Computed values

Q: What does GGA-PBE give for monoclinic MnCuO$_2$ (space group #12)?
A: The bulk modulus is 103 GPa.
In experiments on it, the bulk modulus is 116 GPa (monoclinic distorted delafossite, powder, synchrotron XRD in diamond anvil cell).

Q: What does r²SCANh give for PbFeO(BO3) (space group Pnma)?
A: The bulk modulus is 74 GPa.